Simulation summary

Formula, Space group, System, Method, Remark, Result, lab value
D019 SnNi₃, -, -, GGA-PBE, doubtful, "near-Fermi-level density of states (DOS, window half-width ≈ 0.2 eV) 0.591 states/eV per atom", -
half-Heusler MgPdSb, F-43m, -, revTPSS, -, "near-Fermi-level density of states (DOS, window half-width ≈ 0.2 eV) 0.404 states/eV per atom; mean Fermi velocity ⟨vF⟩ 8.336 10⁵ m/s", -
Ga₃Rh, #221, fixed RhAl₃ cell, optB88-vdW, -, "near-Fermi-level density of states (DOS, window half-width ≈ 0.2 eV) 0.558 states/eV per atom", -
Mo₂TaN₃, #189, -, DFT-LDA, -, "near-Fermi-level density of states (DOS, window half-width ≈ 0.2 eV) 0.526 states/eV per atom", -
Ir, -, 5 GPa, r2SCAN meta-GGA, -, "near-Fermi-level density of states (DOS, window half-width ≈ 0.2 eV) 0.858 states/eV per atom; mean Fermi velocity ⟨vF⟩ 8.320 10⁵ m/s; directionally averaged bare plasma frequency 10.91 eV; ⟨ρλ⟩ (orientational average) 3.707 10⁻¹⁶ Ω m²", "Ir (Fm-3m): product of resistivity and mean free path 3.8 10⁻¹⁶ Ω m² (film, 295 K, by Fuchs' model, Fuchs-Sondheimer fit of resistivity against thickness)"
CuAuInSb, #156, -, DFT-LDA, -, "near-Fermi-level density of states (DOS, window half-width ≈ 0.2 eV) 0.313 states/eV per atom; mean Fermi velocity ⟨vF⟩ 9.963 10⁵ m/s", -
Pd, -, 2 GPa, WC, -, "near-Fermi-level density of states (DOS, window half-width ≈ 0.2 eV) 2.112 states/eV per atom; mean Fermi velocity ⟨vF⟩ 3.000 10⁵ m/s; directionally averaged bare plasma frequency 7.529 eV; ⟨ρλ⟩ (orientational average) 4.059 10⁻¹⁶ Ω m²", "Pd (Fm-3m) at ambient pressure: plasma energy 6.5 eV (crystalline, Drude range up to 0.16 eV, damping 0.16 eV, optical)"
AlTi₃B, #221, fixed Ti₃AlC cell, GGA-PBE, -, "near-Fermi-level density of states (DOS, window half-width ≈ 0.2 eV) 0.566 states/eV per atom", -
TaC₂, #191, -, GGA-PBE, -, "near-Fermi-level density of states (DOS, window half-width ≈ 0.2 eV) 0.456 states/eV per atom; mean Fermi velocity ⟨vF⟩ 7.524 10⁵ m/s", -
rock-salt YSe, Fm-3m, -2% biaxial strain in the (001) plane, GGA-PBE, -, "near-Fermi-level density of states (DOS, window half-width ≈ 0.2 eV) 0.488 states/eV per atom; mean Fermi velocity ⟨vF⟩ 8.390 10⁵ m/s; strain energy Es 14.28 meV atom⁻¹; avg. in-plane stress (+ = tension) -4.882 GPa", -
Mo, -, "[001], [110] shear strain component = +4.5%", GGA-PBE, -, "near-Fermi-level density of states (DOS, window half-width ≈ 0.2 eV) 0.634 states/eV per atom; mean Fermi velocity ⟨vF⟩ 7.741 10⁵ m/s; directionally averaged bare plasma frequency 8.523 eV; ⟨ρλ⟩ (orientational average) 6.096 10⁻¹⁶ Ω m²; shear stress 4.773 GPa", "Mo (Im-3m): product of resistivity and mean free path 7.7 10⁻¹⁶ Ω m² (film, 295 K, by Fuchs' model, Fuchs-Sondheimer fit of resistivity against thickness); unstrained Mo (Im-3m): plasma energy 7.2 eV (295 K, Drude fit)"
Cu3Au-type Ir₃Hf, -, -, r2SCAN meta-GGA, -, "near-Fermi-level density of states (DOS, window half-width ≈ 0.2 eV) 0.640 states/eV per atom; mean Fermi velocity ⟨vF⟩ 5.159 10⁵ m/s; directionally averaged bare plasma frequency 6.019 eV; ⟨ρλ⟩ (orientational average) 8.501 10⁻¹⁶ Ω m²", -